Simulation summary

According to TPSS, Na2BrCl (P4/mmm) has a volume of 25.0 Å³/atom.
According to DFT-PBEsol, CoNiAl<sub>2</sub> (P4/mmm) has a formation energy of -0.64 eV/atom.
At the DFT-PBE level, the (001) surface of geversite (platinum diantimonide) (6.5 Å thick film) shows an electron affinity of 4.45 eV.
At the DFT-PBE level, a neutral O-site vacancy (4-fold site) in AlGaO<sub>3</sub> (P-1) (30-atom supercell, referenced to the pure elements) shows a formation energy of 4.33 eV.
At the WC level, NiAs-type PtSb (P63/mmc) shows a density of states within about 0.2 eV of the Fermi level of 0.491 states/eV per atom.
At the rSCAN level, a Te dopant on a P site in hexagonal sodium phosphide (site fraction 1/6) (remark: doubtful: it includes the strain energy of another functional's geometry) shows a substitution energy of -0.51 eV.
According to SevenNet-0 (machine-learned potential), LiPd<sub>2</sub>BiO<sub>4</sub> (P4/nmm) has a volume of 13.5 Å³/atom. Experiment gives it a volume of 13.00 Å³/atom (diffraction).
At the DFT-PBEsol level, Na<sub>2</sub>LiAlF<sub>6</sub> (Fm-3m) shows a calculated band gap of 6.47 eV.
According to PET-MAD-S 1.6 (machine-learned potential), BaSi<sub>2</sub> (barium disilicide) (I4<sub>1</sub>/amd) has a volume of 25.9 Å³/atom. Experiment gives BaSi2 (P-3m1) a volume of 25.20 Å³/atom (diffraction).
According to SCAN, a neutral B interstitial in AlB2-type NbB2 (P6/mmm) (24-atom cell) has a density of states within about 0.4 eV of the Fermi level of 0.284 states/eV per atom.
At the DFT-PBE level, neutral Si on the Ge site (site 3 of 4) in Ge<sub>4</sub>Si (C2/m) (Si-rich limit, 30-atom supercell) shows a formation energy of 0.06 eV.
At the PET-OMat-S (machine-learned potential) level, Mn<sub>2</sub>CoPd (110) (P4/mmm) (6.2 Å thick film) shows a surface energy of 1.80 J/m2.
According to SCC-DFTB (tight binding), 4H-silver (0001) (P6<sub>3</sub>/mmc) (7.3 Å thick film) has a surface energy of 1.08 J/m2. As measured, Ag (Fm-3m) has a mean surface energy of 1.14 J/m² (crystal-vapour).
At the DFT-r2SCAN level, NbMoN<sub>2</sub> (11-20) (P-6m2) (4.3 Å thick film) shows a calculated band gap of 0.00 eV.
At the DFT-PBE level, the (11-20) surface of InAlPSb (P3m1) (8.6 Å film) shows a mean distance to the nearest neighbour of 2.483 Å, a distance between the film's outermost nuclei of 7.264 Å and a shortest distance between two atoms of 2.317 Å.
At the DFT-PBEsol level, the (111) surface of PbF<sub>2</sub> (lead fluoride) (Fm-3m) (17.0 Å thick film) shows a calculated smallest direct gap of 4.199 eV. Experimentally, bulk PbF2 (CaF2 type, Fm-3m) has a band gap of 5.0 eV (approximate).
According to PET-OMat-S (machine-learned potential), PbSiGe2 (R3m) has a volume of 27.3 Å³/atom.
At the DFT-r2SCAN level, Ti<sub>2</sub>VW<sub>3</sub>N<sub>6</sub> (Imm2) shows a mean distance from Ti to its 6 nearest neighbours of 2.156 Å.
At the DFT-PBE level, neutral Pt on the Si site (4-fold site) in Pt<sub>2</sub>Si<sub>3</sub> (P6<sub>3</sub>/mmc) (30 atoms/cell) shows a density of states within about 0.4 eV of the Fermi level of 0.296 states/eV per atom.
At the PET-OMat-S+D3(BJ) (machine-learned potential) level, Mo<sub>2</sub>S<sub>3</sub>Se (Pm) shows a volume of 18.0 Å³/atom.
At the DFT-r2SCAN level, ThCr2Si2-type LaCo<sub>2</sub>P<sub>2</sub> (101) (7.1 Å thick film) shows a density of states within about 0.2 eV of the Fermi level of 0.548 states/eV per atom and a largest spin moment on one atom of 0.030 μB.
At the GW (G0W0 from PBE) level, Al1 As1 Ga2 In1 P3 (Pm) shows a calculated band gap of 1.66 eV.
According to TPSS, a neutral Ag-site vacancy in Al<sub>3</sub>Ag (Pm-3m) (32 atoms/cell) (remark: doubtful) has a density of states within about 0.4 eV of the Fermi level of 0.389 states/eV per atom.
According to r²SCAN+D3(BJ), a sheet of LiOH (lithium hydroxide) (P4/nmm) (3-layer) has a height between the outermost atoms of 11.90 Å and a mean spacing of the layers of 4.146 Å.